Simulation summary

Hf3NiO (space group Cmcm), constrained to the Hf3NiN lattice | GGA-PBEsol | electronic density of states near the Fermi level (within about 0.2 eV): 0.665 states/eV per atom | VRH shear modulus G: 84.98 GPa | VRH-averaged elastic modulus E: 220.0 GPa | isotropic Poisson ratio (VRH): 0.294 | aggregate compressional wave velocity VP: 4.672 km s⁻¹ | polycrystalline transverse sound velocity: 2.521 km s⁻¹
zinc-blende MgTe | TASK | calculated Eg (direct): 4.702 eV; vs observed: band gap = 3.5 eV (quoted in the Experimental column of Table 1)
Cd2Al2Se3Te2 (space group P-3m1) | HSE06+D3 | calculated Eg (direct): 1.884 eV
Mn2CrB6 (space group P6/mmm) | MS-PBEl | magnetic moment: 0.6 Bohr magnetons per atom
Al4ZrHfO10 (space group Amm2) | r²SCAN | mean atomic volume: 11 Å^3/atom
SrCa2Ga4 (space group Immm) | vdW-DF2 | mean atomic volume: 28 Å^3/atom
HfTiS3Se (space group Cm), constrained to the HfZrS3Se lattice | rev-vdW-DF2 | calculated band-gap energy: 0.3 eV
Al4NPAs2 (space group P3m1), constrained to the Ga4NPAs2 lattice | GGA-PBEsol | calculated band-gap energy: 0.0 eV
BaSn2 (space group P6/mmm) | WC (remark: doubtful) | Fermi velocity averaged over the Fermi surface: 5.833 10⁵ m/s
AuCu (space group Pm-3m), (001) biaxial strain, ε = +1.2% | AM05 | electronic density of states near the Fermi level (within about 0.2 eV): 0.294 states/eV per atom | Fermi velocity averaged over the Fermi surface: 11.09 10⁵ m/s | average in-plane stress (tensile positive): 0.336 GPa
MnFe8Ru3Pd4 (space group P4mm) | MACE-MPA-0 (machine-learned potential) | VRH shear modulus G: 78.04 GPa | VRH-averaged elastic modulus E: 199.8 GPa | c11: 268.3 GPa | c12: 41.27 GPa | c13: 131.8 GPa | c33: 223.5 GPa
Bi4S3Te3 (space group Cm), (0001) biaxial strain, ε = -3% | PET-OMat-S+D3(BJ) (machine-learned potential) | mean atomic volume: 29 Å^3/atom
LiAlS2 (space group R3m) | GGA-PBEsol | calculated band-gap energy: 2.2 eV
Hg3Cd5S7Se (space group P3m1) | Stillinger-Weber (force field) | wavenumber of the lowest-lying optical phonon at the Brillouin zone centre (negative if imaginary): 25.92 1/cm
Cd2GeSe4 (space group I-42m) | HSE06 | effective mass of electrons: 0.19 mₑ
monoclinic Ba2BiTaO6 | HSE06 | calculated band-gap energy: 3.4 eV; vs observed: Ba2BiTaO6 (R-3): band gap = 3.2 eV (film, 40 nm, optical absorption)